Calculated properties

Q: What does DFT (PBEsol) give for Al2NP (R3m, rhombohedral) (under an applied pressure of 8 GPa)?
A: The atomic volume is 14.0 Å^3/atom.

Task: estimate the DFT-LDA result for CoCuNiW (Pmmm, orthorhombic).
Answer: ΔH_f 0.20 eV per atom

Task: estimate the DFT (PBEsol) result for Ni3AuC (Pm-3m) (on the lattice of Ni3AuO).
Answer: magnetic moment 0.11 μB/atom

Task: estimate the LAK result for La5InSe4 (I4/m) (remark: doubtful: it includes the strain energy of another functional's geometry).
Answer: ΔH_f -1.83 eV per atom

Q: What does PET-OMat-S (machine-learned potential) give for Pt2Si4TiW (P2/m, monoclinic)?
A: The atomic volume is 15.0 Å^3/atom.

Task: estimate the DFT (PBEsol) result for Ga2Hf3 (P4/mbm, tetragonal).
Answer: compression modulus 131 GPa

Task: estimate the r2SCAN meta-GGA result for Al5IrNb2 (C2/m, monoclinic).
Answer: atomic volume 15.8 Å^3/atom

Task: estimate the GAM result for Cu4O6PbSr (C2/m, monoclinic) (uniaxially strained by -3% along [100]).
Answer: theoretical electronic band gap 0.00 eV

Q: What does MACE-MPA-0+D3(BJ) (machine-learned potential) give for perovskite GeMgO3 (Pnma, orthorhombic) (remark: without LO-TO splitting)?
A: The ω_max(Γ) is 730 cm-1.
Experimentally, GeMgO3 (R-3) has a highest zone-centre phonon of 722 cm⁻¹ (powder, Raman and infrared spectroscopy).

Task: estimate the PET-OMat-S (machine-learned potential) result for Ga3Hf2Ir (R-3m, rhombohedral).
Answer: atomic volume 16.8 Å^3/atom

Task: estimate the r2SCAN+D3(BJ) result for MoSe4Te4W3 (Pm, monoclinic) ((001) plane strained biaxially by +3%).
Answer: cell parameter a 6.286 angstrom, b-axis lattice constant 3.486 angstrom, cell length c 13.49 angstrom, volumetric mass density 8.280 g cm⁻³, average nearest-neighbor distance 2.638 angstrom and minimum first-shell distance around W 2.509 angstrom

Q: What does MACE-MPA-0 (machine-learned potential) give for Fe2AlB2 (Cmmm)?
A: The atomic volume is 8.6 Å^3/atom.
Experimentally, it has a volume of 9.28 Å³/atom (diffraction).

Task: estimate the rev-vdW-DF2 result for Ti2MnPt2CuSn2 (P-4m2).
Answer: electronic density of states near the Fermi level (within about 0.2 eV) 0.650 states/eV per atom, spin polarization P close to the Fermi level -25.07 % and highest spin magnetic moment among all atomic sites 2.225 μ_B

Task: estimate the DFT (PBEsol) result for Ag2Al (Cmcm, orthorhombic).
Answer: electronic density of states near the Fermi level (within about 0.2 eV) 0.272 states/eV per atom, arithmetic mean of the Voigt and Reuss shear moduli 38.30 GPa, E_VRH 103.5 GPa, Hill-averaged Poisson ratio 0.351, isotropic aggregate V_P 4.465 km/s and polycrystalline transverse sound velocity 2.139 km/s

Task: estimate the SevenNet-0 (machine-learned potential) result for Ni3Pt4Si4V (Pm, monoclinic).
Answer: ΔH_f -0.64 eV per atom

Task: estimate the DFT (PBEsol) result for TiZnPb2 (P4/mmm) (remark: without LO-TO splitting).
Answer: ω_max(Γ) 174 cm-1